Zr5P2Te4 [R-3m], (0001) surface by r²SCAN+rVV10 → work function 5.32 eV
MgSnN2 [Pna21] by evGW0 from r²SCAN → evGW0 direct band gap 2.68 eV; vs observed: MgSnN2 (alloy, Fm-3m): band gap = 2.3 eV
HfGe [Pnma, orthorhombic], dilute Zn solute by r²SCAN → solution enthalpy ΔH_sol of zinc 0.24 eV, solution energy of Zn referenced to its chemical potential at saturation 0.25 eV, ΔV_rel(Zn) -0.5 Å3
Cu₁₆In₇SbO₃₂ [C2, monoclinic] by r²SCAN+U → net spin moment 0.00 Bohr magnetons per atom
monoclinic BaBiO₃ [C2/m, monoclinic] by r²SCAN → K_0 119 GPa; vs observed: bulk modulus = 157 GPa (high-pressure X-ray diffraction)
BiTeS [C2/m], neutral S vacancy, S-rich by r²SCAN+rVV10 → E_form 1.56 eV
ordered Cs₀.₅Na₀.₅Au [Pnma, orthorhombic], point defect v(Na)⁰ by r²SCAN → net magnetic moment of the vacancy supercell relative to the pristine supercell 0.00 μB
Hg₃SbO₄(BO₃) [Pna2₁, orthorhombic] by r²SCAN → E_f -1.04 eV atom⁻¹
CaZr2N3 [Pnma] by r²SCAN → mean atomic volume 12.7 Å3/atom
SmBiO₄ [C2/c, monoclinic] by r²SCAN (remark: 4f moments left out) → net spin moment 0.00 Bohr magnetons per atom
Ti2CuSb3 [P-4m2], (001) surface by r²SCAN+rVV10 → work function 4.57 eV
B2 VFe (110) surface by r²SCAN → work function 4.56 eV